A two-dimensional structure of In4Se3S [Cm] (N = 2 layers) was studied in MACE-MPA-0+D3(BJ) (machine-learned potential), where its cleaving energy equals 0.29 J m⁻². Within HSE06, Mn2V2O7 [C2/m] is found to have a maximum spin magnetic moment on a single atom of 3.860 Bohr magnetons. When Mn2V2O7 (alpha, triclinic, P-1) is measured, the ordered moment is 5.19 μB (single crystal, for Mn, 4 K, single-crystal neutron diffraction refinement). SnSiO4 [I41/amd] was studied in PBE, where its density equals 5.299 g cm⁻³, its mean NN distance equals 1.724 Å, its c-axis lattice parameter equals 6.124 Å and its avg. distance from Sn to its 8 NNs equals 2.205 Å. Within r2SCAN+SOC, ThGe2 (001) [Cmcm] (9.9 Å thick film) is found to have a workfunction of 3.63 eV. PbSiGe2 (11-20) [P3m1] (10.6 Å thick film) was studied in PET-OMat-S (machine-learned potential), where its surface formation energy equals 0.55 J m⁻². Niobium-site hafnium in Ti5NbN6 [P-3m1] (1-in-4 replacement) was studied in PET-OMat-S (machine-learned potential), where its energy of substitution equals -1.65 eV. Within PBE, Zn3CdO4 [P-43m] is found to have a polycrystalline longitudinal sound velocity of 5.287 km s⁻¹, a polycrystalline shear wave velocity of 2.379 km s⁻¹ and a Debye temperature from elastic constants of 336.8 K. GeSiO4 (100) [P-421m] (6.5 Å thick film) was studied in PBEsol, where its conduction band minimum below the vacuum level equals 5.43 eV. Within PBEsol, a neutral Sr vacancy in Sr2NiMoO6 [I4/m] (40-atom cell) is found to have a net spin magnetisation per cell of 6 Bohr magnetons and a maximum spin magnetic moment on a single atom of 1.173 Bohr magnetons. Hf3ZrMn8 [P3m1] was studied in SevenNet-0 (machine-learned potential), where its volume equals 14.2 Å^3/atom. Within r²SCAN, antimony-site tellurium in In3P2Sb [P3m1] (1-in-4 replacement) (remark: doubtful) is found to have an energy of substitution of -0.02 eV. Within LDA, silicon-site zinc in Co3NiSi8 [Pm-3m] (1-in-16 replacement) (remark: doubtful: it includes the strain energy of another functional's geometry) is found to have an energy of substitution of 1.11 eV. MgCd2C3N6 [C2/m] was studied in LDA, where its direction-averaged hole mass mh (harmonic mean) equals 0.856 m₀. Within PBEsol, the (10-10) surface of Rb2SnF6 [P-3m1] (21.4 Å film) (remark: doubtful: it includes the strain energy of another functional's geometry) is found to have a surface formation energy of 0.17 J m⁻². Within PBE, ZrTe [P-6m2] is found to have a ⟨vF⟩ of 2.729 10⁵ m/s. The (11-20) surface of PdHfO3 [R-3] (11.0 Å film) was studied in PBEsol (remark: doubtful: it includes the strain energy of another functional's geometry), where its surface formation energy equals 0.06 J m⁻². Within rVV10, Nb2S5 [Pmmn] is found to have a volume of 28.2 Å^3/atom. Nitrogen-site carbon in rock-salt ZrN (1-in-16 replacement) was studied in PBE, where its energy of substitution equals 1.26 eV. Within rev-vdW-DF2, Ta2NbSi6 (001) [C222] (6.6 Å thick film) is found to have a workfunction of 4.55 eV. RbK3Se2Br6Cl6 [R3m] was studied in r2SCAN+D3(BJ), where its enthalpy of formation equals -1.28 eV/atom. Se substituting for N (site 2 of 2) in Hf5C2N3 [C2/m] (1 in 9) was studied in PBE, where its a-axis length equals 5.695 Å, its unit-cell parameter b equals 3.286 Å, its c-axis lattice parameter equals 13.56 Å, its mean dopant-site bond length (CN = 6) equals 2.565 Å and its relative variation of the volume per atom equals 4.405 %. Within LDA, HfTiO4 [I-4m2] (remark: doubtful) is found to have a volume of 12.3 Å^3/atom. Within PBEsol, the (010) surface of ZrTi2N3 [Immm] (6.5 Å film) is found to have a mean NN distance of 2.087 Å, a vertical distance between the film's topmost and bottommost nuclei of 4.497 Å and a shortest interatomic distance of 2.006 Å. Nitrogen-site carbon (site 3 of 3) in Hf3Ti2N5 [Immm] (with 20% carbon) was studied in r2SCAN+rVV10, where its DOS within ~0.4 eV of EF equals 0.330 states/eV per atom.